Calculated properties

crystal, space group, system, measured, method, result
L21 ScPd2Ga, -, -, -, r2SCAN, "near-Fermi-level density of states (DOS, window half-width ≈ 0.2 eV) 0.456 states/eV per atom; Fermi-surface average of vF 6.663 10⁵ m/s"
Ge1 N2 Zn1, No. 166, +2.4% (0001) biaxial strain, -, PBEsol, electron effective mass m* 0.62 mₑ
Na2O, Fm-3m, at 2.5 GPa, -, PBE0@PBE, calculated minimum vertical band gap 4.399 eV
Ag1 In2 Ti1, No. 156, -, -, r2SCAN, volume 20.8 A^3/atom
ordered Zr0.75Ti0.25N, No. 65, -, -, PBEsol, volume 11.2 A^3/atom
K1 Li1 Te1, No. 129, P = 4 GPa, -, PBEsol, lowest ω_opt(Γ) (< 0 if imaginary) 71.49 1/cm; orientation-averaged phonon thermal conductivity at room temperature 5.131 W/mK; lattice thermal conductivity perpendicular to the c axis at room temperature 6.309 W/mK; c-axis component of the lattice thermal conductivity tensor at room temperature 2.775 W/mK; isotropic average of the lattice thermal conductivity tensor at room temperature in the absence of isotopic disorder 5.425 W/mK
Ba1 Mg2 Sb2, No. 164, -, -, PET-MAD-S 1.6 (machine-learned potential), orientation-averaged phonon thermal conductivity at room temperature 5.775 W/mK; lattice thermal conductivity perpendicular to the c axis at room temperature 5.814 W/mK; c-axis component of the lattice thermal conductivity tensor at room temperature 5.699 W/mK; isotropic average of the lattice thermal conductivity tensor at room temperature in the absence of isotopic disorder 5.864 W/mK
NaSbF6, Fm-3m, at 10 GPa, NaSbF6 (Fm-3m) at ambient pressure: volume 17.13 Å³/atom (diffraction), PBE, volume 15.7 A^3/atom